Calculated properties

| crystal | space group | case | method | remark | result | observed |
|---|---|---|---|---|---|---|
| Cd$_3$SnTe$_4$ | #123 | - | PET-OMAD-S (machine-learned potential) | - | formation energy -0.28 eV per atom | - |
| Sn$_3$SeTe$_2$ | #164 | in the Ge$_3$SeTe$_2$ lattice | DFT (LDA) | - | calculated band gap 0.00 eV | - |
| indium oxybromide | #59 | +4.5% uniaxial strain parallel to [010] | PBE+D3(BJ) | - | static dielectric constant 8.4 | - |
| Ga$_4$P$_3$Sb | #38 | +1.5% axial strain along [100] at fixed cross-section | PET-OMAD-S (machine-learned potential) | - | energy relative to the unstrained cell 1.833 meV/atom; uniaxial stress, positive in tension 1.778 GPa | - |
| yttrium niobate | #115 | 3 GPa | DFT (LDA) | - | calculated smallest direct gap 2.094 eV | YNbO4 (C2/c) at ambient pressure: band gap = 4.1 eV (powder, absorption edge and luminescence excitation) |
| SnGeSi$_4$ | #2 | -1.5% axial strain along [010] at fixed cross-section | DFT-PBEsol | - | energy relative to the unstrained cell 2.471 meV/atom; uniaxial stress, positive in tension -2.358 GPa | - |
| In$_5$Ga$_3$Te$_8$ | #5 | sheared by +0.75% between the [100] and [010] axes | DFT (r2SCAN) | - | energy relative to the unstrained cell 0.084 meV/atom; shear stress 0.115 GPa | - |
| scandium aluminate | #8 | - | DFT-PBE | - | calculated band gap 3.06 eV | - |
| Fe$_2$Co | #155 | - | WC | - | density of states within about 0.2 eV of the Fermi level 1.391 states/eV per atom | - |
| CsLiH$_4$SO$_5$ | #8 | - | DFT-PBE | - | volume 13.3 Å³ per atom | volume = 12.84 Å³/atom (diffraction) |
| dicopper tin trisulfide | #9 | (100)-plane biaxial strain: +1.6%, cell clamped out of plane | PBE+D3 | - | energy relative to the unstrained cell 5.604 meV/atom; mean in-plane stress, positive in tension 2.664 GPa | - |
| SrNi$_2$Ag$_3$ | #191 | - | DFT (LDA) | doubtful | density of states within about 0.2 eV of the Fermi level 0.554 states/eV per atom | - |
| Mo₃ReS₈ | Pmm2 | ε_[001] = +1%, uniaxial | GFN1-xTB (tight binding) | doubtful: it relaxed to a cell whose proportions differ from the given one's by over 8% | volume 17.8 Å³ per atom | - |
| LiSbTe2 | R-3m | - | r2SCAN+D3(BJ) | - | calculated smallest direct gap 0.994 eV | - |
| BaMnPb$_2$ | #139 | - | DFT-PBEsol | - | density of states within about 0.2 eV of the Fermi level 0.755 states/eV per atom; largest spin moment on one atom 3.594 μB | - |
| CaBaZr$_2$O$_6$ | #123 | - | SevenNet-l3i5 (machine-learned potential) | - | formation energy -3.15 eV per atom | - |
| Ca$_6$As$_2$Cl$_3$Br$_3$ | #47 | - | PET-OMAD-S (machine-learned potential) | without LO-TO splitting | highest zone-center phonon frequency 234 cm⁻¹ | - |
| strontium germanate | #155 | 20 GPa | DFT-PBE | - | change in volume -11.85 % | - |
| K2Bi4S7 | C2/c | - | PET-OMAD-S (machine-learned potential) | - | shear modulus (Hill average) 8.14 GPa; Young's modulus (Hill average) 21.52 GPa; Poisson's ratio (Hill average) 0.322; longitudinal speed of sound in a polycrystal 2.459 km/s; transverse speed of sound in a polycrystal 1.259 km/s; elastic Debye temperature 137.7 K | - |
| Fe2AlB2 | Cmmm | +1.6% biaxial strain in the (001) plane | DFT-PBE | - | net magnetic moment 0.51 μB per atom | unstrained Fe2AlB2 (Cmmm): saturation moment per atom = 0.48 μB (2 K, saturation magnetisation) |
| ZrHfC$_2$ | #166 | in the ZrTaC$_2$ lattice | DFT (r2SCAN) | - | density of states within about 0.2 eV of the Fermi level 0.127 states/eV per atom | - |
| InGa$_2$AlP$_4$ | #8 | (010)-plane biaxial strain: +2% | GFN1-xTB (tight binding) | - | energy relative to the unstrained cell 7.697 meV/atom; mean in-plane stress, positive in tension 2.652 GPa | - |
| HfNbO4 | I41/a | - | DFT-PBE | - | volume 11.3 Å³ per atom | - |
| FePd3PtNi3 | P-4m2 | - | DFT-PBE | - | calculated band gap 0.00 eV | - |
| CSi$_7$ | #8 | (001)-plane biaxial strain: -0.75% | PET-OMat-S (machine-learned potential) | - | energy relative to the unstrained cell 1.147 meV/atom; mean in-plane stress, positive in tension -1.417 GPa | - |
| Sc$_3$Al$_2$N$_5$ | #166 | -1.5% uniaxial strain parallel to [0001] | DFT-PBEsol | - | volume 9.9 Å³ per atom | - |
| SnGe$_2$SiO$_8$ | #143 | - | HSE06@PBE | - | calculated smallest direct gap 4.860 eV | - |
| PtFe | Pm-3m | on the lattice of CoFe | DFT-PBEsol | - | largest spin moment on one atom 2.040 μB | unstrained PtFe (CuAuI type, P4/mmm): ordered moment = 2.8 μB (for Fe, 300 K, ordered, moment parallel to c, neutron diffraction) |
| selenium | #51 | (100)-plane biaxial strain: +1.2% | DFT (LDA) | - | density of states within about 0.2 eV of the Fermi level 0.472 states/eV per atom; energy relative to the unstrained cell 1.965 meV/atom; mean in-plane stress, positive in tension 1.333 GPa | - |
| L12 Pt$_3$Zn | #221 | - | DFT-PBE | doubtful | mean Fermi velocity 3.819 10⁵ m/s | - |
| CrNbN$_2$ | #156 | - | MACE-MPA-0 (machine-learned potential) | - | bulk modulus 182 GPa | - |
| Ge$_4$SnSiN$_8$ | #160 | (0001)-plane biaxial strain: -1% | HSE06+D3(BJ) | - | calculated band gap 2.85 eV | - |